Compound, Space group, System, Theory, Cell volume per atom [Å3/atom], lab value
ordered Cd₀.₇₅Zn₀.₂₅S₀.₇₅Se₀.₂₅, "Pm, #6", +1.5% [010] uniaxial strain, r²SCAN, 24.8, -
hexagonal WO3, P6/mmm, at 20 GPa, GGA-PBEsol, 13.6, WO3 (P6/mmm) at ambient pressure: volume = 14.99 Å³/atom (diffraction)
PtCuAl₄, "Cmmm, #65", at 9 GPa, EAM (force field), 15.7, -
AlB₅N₆, "Amm2, #38", -, vdW-DF, 10.5, -
Mg₂AuAg, "Fm3̄m, #225", -1.5% biaxial strain parallel to (111), revPBE, 18.3, -
Sr2PdO3, Immm, +1.5% biaxial strain in the (100) plane, MACE-MPA-0 (machine-learned potential), 16.0, unstrained Sr2PdO3 (Immm): volume = 15.05 Å³/atom (diffraction)
Hf₃Al₃C₅, "P6₃/mmc, #194", -, r²SCAN, 11.9, -
ordered SnS₀.₅Se₁.₅, "P3m1, #156", -, PET-MAD-S 1.6+D3(BJ) (machine-learned potential), 25.2, -
GaAlNP, "P3m1, #156", -, GGA-PBEsol, 15.0, -
TaC, "P3m1, #156", -, rVV10, 12.8, TaC (Fm-3m): volume = 11.04 Å³/atom (diffraction)
ScAlO₃, "P6₃/mmc, #194", -, r²SCAN, 10.3, "ScAlO3 (Pnma): volume = 9.30 Å³/atom (293 K, diffraction)"
Co₅Cu₃, "P6̄m2, #187", -, GGA-PBE, 11.3, -
fluorite-type SnO₂, "Fm3̄m, #225", -, GGA-PBE, 11.2, SnO2 (P42/mnm): volume = 11.92 Å³/atom (diffraction)
IrAl, "P3m1, #156", -1% biaxial strain parallel to (0001), MACE-MPA-0 (machine-learned potential), 14.3, -
MnGe4Se2Te3, I4mm, +1% uniaxial strain along [001], GGA-PBE, 25.3, -
PbReS2Se2, P3m1, at 1.5 GPa, rev-vdW-DF2, 21.7, -
Mo₃Sb₂, "R3̄m, #166", -, MACE-MPA-0 (machine-learned potential), 19.2, -
AuCoIn, P63/mmc, -, MACE-MPA-0 (machine-learned potential), 16.4, -
VPtSi, "F4̄3m, #216", -, GGA-PBEsol, 16.0, -
ordered Si₀.₅Sn₀.₅O₂, "Cmmm, #65", -, RPBE, 10.4, -
ordered V₂Ga₀.₅Al₀.₅B₂, "Cmmm, #65", -, MACE-MPA-0 (machine-learned potential), 10.2, -
CoAsP, "P2₁, #4", -1.2% biaxial strain parallel to (001), GGA-PBE, 14.2, -
Co₂PdNi₂, "R3̄m, #166", at 10 GPa, GGA-PBEsol, 11.0, -
Ga₂Ge₂O₇, "Fd3̄m, #227", -, MACE-MPA-0 (machine-learned potential), 9.9, -